Simulation summary

Fe2CoNi (#123) was studied in r²SCAN, where its magnetization M equals 2.07 Bohr magnetons per atom.

Within HSE, the diamond cubic Si (111) surface (#227) (H-terminated 12.6 Å slab) is found to have a calculated Eg^dir of 2.475 eV. In experiments on bulk Si (Fd-3m), the smallest direct gap is 3.4 eV (298 K, at Γ).

Within RPBE, a two-dimensional structure of WSSe (#164) (2 monolayers) is found to have a calculated Eg^dir of 1.748 eV. As measured, WSSe (alloy, P63/mmc) has an optical gap of 1.77 eV (1 layer, micro-photoluminescence peak).

Bi substituting for Te (site 2 of 2) in Pb4SnSe3Te2 (Cm) (1 in 6) was studied in GGA-PBE (remark: doubtful: the moment doesn't fit the electron count, so bands are partly filled on this k-mesh), where its cell spin magnetic moment equals 0.523 Bohr magnetons and its maximum local spin moment equals 0.091 Bohr magnetons.

Within LDA, the (11-20) surface of B2NP (P3m1) (7.2 Å film) is found to have a CBM depth below vacuum of 4.18 eV.

Within LDA, the (110) surface of RbBr (Pm-3m) (16.8 Å film) is found to have a surface energy of 0.24 J/m2.

the NaCl-type SnAs (001) surface (d_slab = 8.6 Å) was studied in GGA-PBEsol (remark: doubtful), where its electronic density of states near the Fermi level (within about 0.2 eV) equals 0.583 states/eV per atom.

Within PET-OMat-S+D3(BJ) (machine-learned potential), a sheet of ScSbSe2Te (R3m) (3 layers) is found to have a cleavage energy Ecl of 0.45 J/m2.

A sheet of Bi2Te3 (R-3m) (3 layers) was studied in LDA, where its CBM depth below vacuum equals 4.72 eV. When Bi2Te3 (R-3m) is measured, the electron affinity is 5.2 eV.

The (100) surface of orthorhombic OsB2 (Pmmn) (4.3 Å film) was studied in MS2, where its electronic density of states near the Fermi level (within about 0.2 eV) equals 0.358 states/eV per atom.

A (010) surface slab of WGeSi (approximately 8 Å in thickness, {001}-oriented in the parent tetragonal frame, platinum in place of the outermost germanium) was studied in r²SCAN+rVV10, where its electron work function equals 4.83 eV.

The (110) surface of B11 ZrAg (P4/nmm) (7.3 Å film) was studied in PET-MAD-S 1.6 (machine-learned potential), where its surface energy equals 1.70 J/m2.

ordered Sn0.25Ge0.75 (#122) was studied in MACE-MPA-0 (machine-learned potential), where its cell volume per atom equals 21.6 Å³ per atom.

Within r²SCAN, In3Al3P3Sb2As (Pmm2) is found to have a longitudinal sound velocity vl (polycrystalline) of 4.966 km/s, an isotropic aggregate VS of 2.788 km/s and a Debye temperature from elastic constants of 311.5 K.

Within GGA-PBE, ordered Si0.5Sn0.125Ge0.375 (#42) is found to have a calculated band gap of 0.29 eV.

Within r²SCAN, Pb substituting for In (12-fold site) in LaRhIn5 (P4/mmm) (1 in 20) is found to have a cell parameter a of 4.721 Å, a c-axis length of 7.665 Å, an avg. dopant–NN distance (12 neighbors) of 3.370 Å and a change in cell volume per atom of 0.790 %.

Within PBE+D3(BJ), a neutral antimony antisite on the selenium site (SbSe) in Sb2Se2Te (#166) (35-atom cell, μi = μi(pure element)) is found to have a defect formation enthalpy ΔHf of 0.77 eV.

Mo6C5 (C2/m) was studied in GGA-PBEsol, where its bulk modulus B equals 221 GPa.

Within LDA, the Au4O3S3 (100) surface (#5) (d_slab = 8.6 Å) is found to have a surface energy of 1.24 J/m2.

Ti5NbN6 (P-3m1) was studied in r²SCAN, where its cell parameter a equals 3.009 Å and its c-axis length equals 14.89 Å.

A (100) surface slab of HfWNi4 (~8 Å thick ({001} of the parent tetragonal lattice)) was studied in GGA-PBEsol, where its electronic density of states near the Fermi level (within about 0.2 eV) equals 0.927 states/eV per atom.

A neutral vacant nitrogen site (VN) (site 6 of 8) in ordered Ge0.5Si2.5N4 (#6) (28 atoms per supercell) was studied in PBE+D3, where its calculated max. energy gap near EF equals 1.129 eV and its calculated occupied-unoccupied gap equals 0.000 eV.

Within GGA-PBE, Co2NiAl (#139) is found to have a magnetization M of 0.73 Bohr magnetons per atom.

Within GGA-PBEsol, the (11-20) surface of InAlSb2 (P3m1) (8.9 Å film) is found to have a CBM depth below vacuum of 3.94 eV.